Simulation summary

ZnSe (space group P63mc), on the lattice of ZnS by MACE-MPA-0+D3(BJ) (machine-learned potential) => incompressibility 121 GPa [lab value: unstrained ZnSe (F-43m): bulk modulus 62.4 GPa]
Cu2ScGaO4 (space group P-3m1) by GGA-PBEsol (remark: doubtful) => incompressibility 154 GPa
In5AlN4As2 (space group Cm) by GGA-PBEsol => incompressibility 96 GPa
InTe (space group P63/mmc) by r²SCAN+rVV10 => incompressibility 23 GPa [lab value: InTe (I4/mcm): bulk modulus 28.7 GPa (high-pressure diffraction)]
hexagonal close-packed Li by MEAM (force field) => incompressibility 14 GPa [lab value: Li (phase not stated): bulk modulus 11.6 GPa (measurement temperature between 1 and 300 K)]
BaFe2NbO6 (space group R3) by SevenNet-0 (machine-learned potential) => incompressibility 93 GPa
Fe2IrNi5 (space group I4/mmm) by SevenNet-0 (machine-learned potential) => incompressibility 166 GPa
Mn3Fe4Ni (space group C2/m) by SevenNet-0 (machine-learned potential) (remark: doubtful: it relaxed to a cell whose proportions differ from the given one's by over 8%) => incompressibility 115 GPa
wurtzite SiGe by LDA => incompressibility 86 GPa
SrAgAs (space group P63/mmc) by r²SCAN => incompressibility 56 GPa
S (space group P3221) by GGA-PBE (remark: doubtful: the cell is unstable against strain in DFT) => incompressibility 7 GPa [lab value: S (orthorhombic, Fddd): bulk modulus 7.61 GPa]
PtNiCu2 (space group C2/m) by SevenNet-0 (machine-learned potential) => incompressibility 194 GPa